1. Ca<sub>3</sub>Ga<sub>4</sub>Si<sub>2</sub> (space group C2/m, No. 12), uniaxial ε_[100] = +2%, ε<sub>⊥</sub> = 0: PBEsol density of states within about 0.2 eV of the Fermi level 0.303 states/eV per atom, energy relative to the unstrained cell 2.215 meV/atom, uniaxial stress, positive in tension 1.825 GPa
2. Sc<sub>5</sub>AgS<sub>8</sub> (space group F-43m, No. 216), +0.5% (111) biaxial strain: r2SCAN calculated band gap 1.69 eV
3. GaAlBSb<sub>3</sub> (space group Cc, No. 9), P1 ordered phase, 71% dissimilar pairs: evGW0@r2SCAN calculated band gap 1.11 eV
4. Hf2Co4MgZn (space group Amm2): PET-OMat-S (machine-learned potential) formation energy -0.25 eV/atom
5. Mg<sub>2</sub>Cd<sub>3</sub>AuCu<sub>2</sub> (space group C222, No. 21): PBEsol volume 16.9 Å³/atom
6. ScInN2 (space group P3m1), -1.2% uniaxial strain along [0001]: r2SCAN+rVV10 hole mass (harmonic mean over directions) 0.595 m_e
7. ScGe<sub>2</sub>SbTe<sub>5</sub> (space group P3m1, No. 156), (0001) biaxial strain, ε<sub>∥</sub> = +2%, ε<sub>⊥</sub> = 0: M11 calculated band gap 3.92 eV
8. Cr<sub>2</sub>Pd<sub>3</sub>Pt<sub>5</sub> (space group Pm, No. 6), without spin polarization: vdW-DF2 (remark: doubtful: it includes the strain energy of another functional's geometry) energy relative to the ferromagnetic start 764.6 meV per Cr atom
9. V<sub>2</sub>SiAs<sub>2</sub>S<sub>2</sub> (space group P-6m2, No. 187): PBEsol formation energy -0.13 eV/atom
10. HfInS<sub>2</sub> (space group R-3m, No. 166): optB88-vdW volume 25.1 Å³/atom
11. CaCoNiGe<sub>2</sub> (space group P4<sub>2</sub>/mmc, No. 131): LDA density of states within about 0.2 eV of the Fermi level 0.821 states/eV per atom, spin polarisation near the Fermi level -1.79 %, largest spin moment on one atom 0.151 μB
12. Hf<sub>2</sub>ZrNi<sub>4</sub>P<sub>4</sub> (space group I-42m, No. 121): r2SCAN density of states within about 0.4 eV of the Fermi level 0.424 states/eV per atom
13. ZrCuAl (space group Imma): HSE06 calculated band gap 0.00 eV
14. CH<sub>7</sub>Ga<sub>3</sub>O (space group P-1, No. 2), (010) biaxial strain, ε<sub>∥</sub> = -3.6%, ε<sub>⊥</sub> = 0: HSE06+BSE binding energy of the lowest direct exciton 0.972 eV, energy of the lowest bright exciton 2.589 eV
15. MgCd2Hg2Se5 (space group C2221): HSE06 volume 28.6 Å³/atom
16. Al<sub>4</sub>B<sub>3</sub>N<sub>6</sub>P (space group R3m, No. 160): r2SCAN lattice constant a 2.983 Å, lattice constant c 51.34 Å, density 3.215 g/cm³, mean distance to the nearest neighbour 1.716 Å
17. Mg4PdAg2 (space group R-3m): HSE06 calculated band gap 0.00 eV
18. InGaAs<sub>2</sub> (space group P3m1, No. 156): r2SCAN lattice constant a 4.150 Å, lattice constant c 20.61 Å, density 5.421 g/cm³, mean distance to the nearest neighbour 2.523 Å, shortest distance from In to its first shell of neighbours 2.589 Å, longest distance from In to its first shell of neighbours 2.649 Å
19. CClSb (space group I4mm, No. 107): rVV10 mean electron effective mass 0.86 m_e
20. SnH<sub>2</sub>F<sub>2</sub> (space group C2/c, No. 15): GW (G0W0 from r2SCAN) calculated smallest direct gap 8.517 eV
21. Ta<sub>2</sub>Ni<sub>2</sub>AlIn (space group P-4m2, No. 115): HSE06 formation energy -0.22 eV/atom
22. NbW2Al (space group P4/mmm), P4/mmm order with 67% unlike pairs: r2SCAN density of states within about 0.4 eV of the Fermi level 0.675 states/eV per atom, energy relative to the I4/mmm order -70.09 meV/atom
23. nitrogen (N) (space group C222<sub>1</sub>, No. 20), 0.5 GPa: HSE06+D3 lattice constant b 6.062 Å, density 1.200 g/cm³, mean distance to the nearest neighbour 1.102 Å, shortest distance from N to its first shell of neighbours 1.102 Å, longest distance from N to its first shell of neighbours 1.102 Å; vs experiment: N2 (solid) at ambient pressure: density = 1.0265 g/cm³
24. MnPtCoGe (space group F-43m, No. 216): HSE06 net magnetic moment 1.50 μB/atom
25. CdH12TeO9 (space group R3): HSE06 lattice constant a 9.269 Å, lattice constant c 9.095 Å, density 2.916 g/cm³, mean distance to the nearest neighbour 1.166 Å, shortest distance from Cd to its first shell of neighbours 2.287 Å, longest distance from Cd to its first shell of neighbours 2.336 Å
26. zirconium monosilicide (ZrSi) (space group Cmmm, No. 65), cell parameters taken from NbSi: LAK density of states within about 0.2 eV of the Fermi level 0.436 states/eV per atom, mean Fermi velocity 4.960 10⁵ m/s
27. triclinic tetrathiafulvalene (C<sub>6</sub>H<sub>4</sub>S<sub>4</sub>), 1.5 GPa: r2SCAN+rVV10 (remark: doubtful) mean electron effective mass 2.36 m_e
28. orthorhombic barium disilicide, +3.6% (100) biaxial strain: r2SCAN calculated smallest direct gap 1.060 eV; vs experiment: BaSi2 (Pnma): smallest direct gap = 1.39 eV (film, 500 nm, 295 K, direct absorption edge from photocurrent spectrum)
29. Al<sub>3</sub>Te<sub>2</sub>Se<sub>2</sub> (space group C2/m, No. 12), cell parameters taken from Sc<sub>3</sub>Te<sub>2</sub>Se<sub>2</sub>: r2SCAN bulk modulus 30 GPa
30. RuAuNi<sub>4</sub>Si<sub>6</sub> (space group Pmm2, No. 25): PBEsol density of states within about 0.4 eV of the Fermi level 0.296 states/eV per atom, shear modulus (Hill average) 79.91 GPa, Young's modulus (Hill average) 209.3 GPa, Poisson's ratio (Hill average) 0.310, longitudinal speed of sound in a polycrystal 6.081 km/s, transverse speed of sound in a polycrystal 3.193 km/s
31. NiHgF<sub>6</sub> (space group R-3, No. 148): PBEsol shear modulus (Hill average) 14.16 GPa, Young's modulus (Hill average) 37.23 GPa, elastic constant C11 49.85 GPa, elastic constant C12 14.57 GPa, elastic constant C13 29.83 GPa
32. RbOsOBr4 (space group C2/m): r2SCAN+D3(BJ) (remark: doubtful: the average over energy may be far from the value at the Fermi level itself, and can even change the other way) density of states within about 0.2 eV of the Fermi level 0.859 states/eV per atom